Computed values

Q: What does DFT (r2SCAN) give for B20 PdAl (strained +0.75% in shear between [110] and [001])?
A: The average nearest-neighbour interatomic distance is 2.555 Å, the shortest Pd–X distance (X in the first shell) is 2.549 Å and the distance from palladium to the furthest atom in its first coordination sphere is 3.007 Å.

Q: What does rVV10 give for Sn2As2Te5 (P-3m1) (under biaxial strain of +2% in the (0001) plane, other dimensions fixed)?
A: The E_strained − E_unstrained is 7.551 meV per atom and the mean biaxial stress (tension positive) is 1.848 GPa.

Q: What does DD-r2SCANH give for B4P2AsSb (Pmm2) (under 10 GPa)?
A: The calculated band-gap energy is 1.3 eV.

Task: estimate the DFT (r2SCAN) result for Al4P3As (R-3m).
Answer: average volume per atom 17 A^3/atom

Task: estimate the DFT-LDA result for KNa4CuO2Se (P4/mmm) (+3% axial strain along [001] at fixed cross-section).
Answer: calculated band-gap energy 1.5 eV

Task: estimate the DFT (PBEsol) result for Hf2GaN (P63/mmc).
Answer: heat of formation -1.2 eV/atom

Q: What does hybrid DFT (HSE06) give for RbAgZnS2 (C2/c) (on the lattice of RbNaZnS2)?
A: The calculated band-gap energy is 2.1 eV.
Measurements on unstrained RbAgZnS2 (alloy, I4/mmm) find a band gap of 2.05 eV (UV-vis diffuse reflectance).

Task: estimate the hybrid DFT (HSE06) result for the Ca-Ag-Zn-Hg compound Ca2Ag8ZnHg (P-6m2).
Answer: lowest optical-branch frequency at the BZ center (negative for an imaginary mode) 36.49 cm⁻¹